Calculated properties

According to PET-OMat-S (machine-learned potential), Ba4CaTe5 (I4/mmm, no. 139) (+2.4% biaxial strain in the (110) plane) has an atomic volume of 44.2 Å^3/atom. According to r²SCAN, BaGa (Imma) has an atomic volume of 31.5 Å^3/atom. According to PET-MAD-S 1.6 (machine-learned potential), YHf2N3 (I4/mmm, no. 139) has an arithmetic mean of the Voigt and Reuss shear moduli of 147.0 GPa, a VRH Young's modulus of 354.3 GPa, an elastic stiffness constant C11 of 381.4 GPa, an elastic stiffness constant C12 of 154.2 GPa, an elastic stiffness constant C13 of 69.33 GPa and an elastic stiffness constant C33 of 451.4 GPa. According to PBEsol+D3(BJ), Be2CuGaSe4 (I-42m, no. 121) has a min. optical phonon freq. at Γ (imag. as negative) of 90.46 cm^-1. According to r²SCAN, LuZr2NbO8 (I-4) has an effective mass of electrons of 1.98 m₀. At the GGA-PBEsol level, Ag2ZnSiS2Se2 (C2, no. 5) (remark: doubtful) shows a mean electronic dielectric constant ε_∞ of 7.868 and a zero-frequency electronic refractive index (directional average) of 2.805. At the PET-MAD-S 1.6 (machine-learned potential) level, Li2PbBr4 (C2/m) shows a formation energy per atom of -1.55 eV/atom. According to r²SCAN-L, Ni4PtAl5 (P4/mmm, no. 123) has a calculated band gap of 0.00 eV. According to r²SCAN, SnTiO3 (R-3m, no. 166) (on the lattice of ZnTiO3) has a mean NN distance of 1.918 angstrom and a mean distance between the tin site and the 6 closest atoms of 2.404 angstrom. According to r²SCAN, Sc2GaAlN4 (C2/m, no. 12) has a shortest center-to-vertex distance in the Ga coordination polyhedron of 2.144 angstrom and a maximum first-shell bond length around gallium of 2.145 angstrom. According to SCAN+rVV10, Pt6AuAs (Fm-3m, no. 225) has a density of states N(E) averaged over approximately E_F ± 0.2 eV of 0.873 states/eV per atom. At the MS-PBEl level, HfTe (P-6m2, no. 187) shows an atomic volume of 22.9 Å^3/atom. According to MACE-MPA-0 (machine-learned potential), ZrCo2P2 (P-3m1, no. 164) (+2% uniaxial strain along [11-20]) (remark: without LO-TO splitting) has a highest optical phonon frequency at Γ of 371 cm^-1. According to GGA-PBEsol, Sc2SnGeO7 (Cm) (remark: doubtful: the cell and its end members may not have kept one structure) has an enthalpy of mixing ΔH_mix from the C2/m end members Sc2Ge2O7 and Sc2Sn2O7 of -2.587 meV atom⁻¹. At the v2-sregTM level, MnPd5 (Cmmm, no. 65) shows a density of states N(E) averaged over approximately E_F ± 0.2 eV of 0.908 states/eV per atom, a spin polarisation near the Fermi level of -10.05 % and a highest spin moment of any atom of 3.974 μB. At the HSE12 level, CdHfN2 (R-3m, no. 166) shows an atomic volume of 12.5 Å^3/atom. At the GGA-PBEsol level, mercury difluoride (Pnma, no. 62) (+2% uniaxial strain along [100]) (remark: without LO-TO splitting) shows a highest optical phonon frequency at Γ of 370 cm^-1. According to GGA-PBEsol, BaLa2ZnS5 (I4/mcm, no. 140) has a total (electronic + ionic) dielectric constant of 21.2. According to GGA-PBEsol, TlMgScCl6 (P312, no. 149) (remark: without LO-TO splitting) has a highest optical phonon frequency at Γ of 330 cm^-1. At the r²SCAN level, NbPd (Pmma, no. 51) shows a bulk modulus K of 205 GPa. At the HSE level, Ce2N2Se (P-3m1) (-1% biaxial strain in the (0001) plane) shows a min. optical phonon freq. at Γ (imag. as negative) of 119.5 cm^-1. At the r²SCAN level, Hg3S2Se (C2/c) shows a theoretical density of 7.643 g/cm3, a mean NN distance of 2.389 angstrom, a lattice parameter along the a axis of 7.335 angstrom, a cell parameter along the b axis of 13.23 angstrom, a unit-cell edge length c of 7.299 angstrom and a cell angle beta (conventional cell) of 113.9 °. At the GGA-PBEsol level, Al4PAsSb2 (R3m, no. 160) shows a harmonic average of the effective mass of holes over crystal directions of 0.238 m₀, an arithmetic mean of the Voigt and Reuss shear moduli of 33.91 GPa, a VRH Young's modulus of 86.33 GPa, an elastic stiffness constant C11 of 113.5 GPa and an elastic stiffness constant C12 of 39.37 GPa. According to HSE, Ni4AgIn (Cmmm) has a formation energy per atom of 0.16 eV/atom. In experiments on unstrained CeCuGe (P63/mmc), the volume is 20.97 Å³/atom (diffraction). At the r²SCAN level, CeCuGe (P63/mmc) (-1.6% biaxial strain in the (0001) plane) shows an atomic volume of 20.8 Å^3/atom. At the GGA-PBEsol level, LaGeNO2 (Imma, no. 74) shows an effective mass of electrons of 0.76 m₀. According to GGA-PBEsol, LaTiPt2Zn (I-4m2, no. 119) (+0.75% biaxial strain in the (100) plane) has a density of states N(E) averaged over approximately E_F ± 0.2 eV of 1.050 states/eV per atom, a strain energy E_s of 0.345 meV atom⁻¹ and a mean biaxial stress (tension positive) of 0.467 GPa. At the r²SCAN level, InTiGa2 (P4/mmm, no. 123) (remark: without LO-TO splitting) shows a highest optical phonon frequency at Γ of 221 cm^-1. According to PET-OMAD-S (machine-learned potential), AgAl3As2Se2 (P-4m2) has an elastic stiffness constant C44 of 33.18 GPa, a Voigt-Reuss-Hill Poisson ratio ν_VRH of 0.314, an aggregate compressional wave velocity V_P of 4.766 km s⁻¹, a speed of sound (shear waves, polycrystal) of 2.483 km s⁻¹ and a θ_D from elastic constants of 288.8 K. According to r²SCAN, LaLuO3 (Pnma) (+1% biaxial strain in the (001) plane) has a min. optical phonon freq. at Γ (imag. as negative) of 76.61 cm^-1, a mean electronic dielectric constant ε_∞ of 4.345 and a zero-frequency electronic refractive index (directional average) of 2.084. At the GGA-PBEsol level, Sr2AgSi (Amm2, no. 38) shows a bulk modulus K of 37 GPa. At the r²SCAN level, BaMgAg2 (R-3m, no. 166) shows a min. optical phonon freq. at Γ (imag. as negative) of 62.12 cm^-1.